First-principles data

Sc<sub>2</sub>Ti<sub>2</sub>MoAl<sub>3</sub> in F222, #22
functional: PET-OMAD-S (machine-learned potential)
mixing enthalpy with respect to I4/mmm Sc<sub>4</sub>MoAl<sub>3</sub> and I4/mmm Ti<sub>4</sub>MoAl<sub>3</sub>: 20.60 meV/atom

Ba2V3O9 in P21
functional: hybrid DFT (HSE06)
cell length a: 8.436 Å
cell parameter along the b axis: 5.877 Å
c-axis lattice parameter: 9.373 Å
angle β between the conventional lattice vectors a and c: 114.6 °
lab value: a = 8.117, b = 5.97, c = 9.29 Å (single crystal, single-crystal diffraction, on the paper's own axes)

ScZnIn in P-62m, #189
functional: SevenNet-l3i5 (machine-learned potential)
formation enthalpy: -0.37 eV atom⁻¹

U2Pt2In in P42/mnm
functional: DFT (PBEsol)
cell length a: 7.394 Å
c-axis lattice parameter: 7.495 Å
ρ: 15.90 g cm⁻³
average nearest-neighbor distance: 2.818 Å
shortest interatomic distance: 2.615 Å
lab value: a = 7.695, c = 7.368 Å (tetragonal Zr3Al2-type, single crystal, x-ray diffraction)

In<sub>3</sub>Se<sub>4</sub>, neutral Va<sub>In</sub> (6-fold site) in a sheet, supercell size: 28 atoms
functional: hybrid DFT (HSE06)
remark: doubtful
electron work function: 5.71 eV

Sr2CaCu2 in P4/mbm, neutral Ca vacancy, 30-atom cell
functional: DFT (r2SCAN)
electronic density of states near the Fermi level (within about 0.4 eV): 0.627 states/eV per atom

CdSn<sub>7</sub>O<sub>8</sub> in Pmm2, #25, neutral Va<sub>O</sub> (site 2 of 5), 32-site supercell, all Δμ = 0 relative to the elemental phases
functional: MACE-MPA-0 (machine-learned potential)
remark: doubtful: it includes the strain energy of another functional's geometry
E<sub>form</sub>: 2.37 eV

ZnGaSnSb3 in Imm2
functional: DFT (PBEsol)
V/N: 30.3 Å³ per atom

HfGeO4 in I41/a, Mg substituting for Hf, 1 in 4
functional: DFT (r2SCAN)
total spin magnetic moment of the cell: 2 Bohr magnetons
maximum atom-resolved spin moment: 0.229 Bohr magnetons

Mg<sub>4</sub>RhAg in P4/mmm, #123, Zn<sub>Ag</sub>, 1 out of 4
functional: DFT (r2SCAN)
remark: doubtful
substitutional energy: 0.33 eV

AuCu2InSn4 in P-3m1, Ni substituting for Cu, 1 in 8
functional: hybrid DFT (HSE06)
electronic density of states near the Fermi level (within about 0.4 eV): 0.371 states/eV per atom

Sr<sub>3</sub>As<sub>2</sub> (0 1 0) in Immm, #71, 11.9 Å thick layer
functional: HISS+SOC
electron affinity (EA): 2.55 eV

Zn<sub>2</sub>CuAg in Imma, #74
functional: optB88-vdW
calculated energy band gap: 0.00 eV

HfTaSe<sub>3</sub>Te in P3m1, #156, As<sub>Te</sub>, 1 out of 4
functional: r²SCAN+rVV10+SOC
remark: doubtful
substitutional energy: 0.31 eV

Ti3O4 in I4/mmm, S substituting for O (4-fold site), 1 in 20
functional: SevenNet-0 (machine-learned potential)
substitutional energy: 3.25 eV

Sr2MgTeO6 in C2/m, Lu substituting for Sr, 1 in 6
functional: r²SCAN+D3(BJ)+SOC
remark: doubtful: it includes the strain energy of another functional's geometry
substitutional energy: 1.05 eV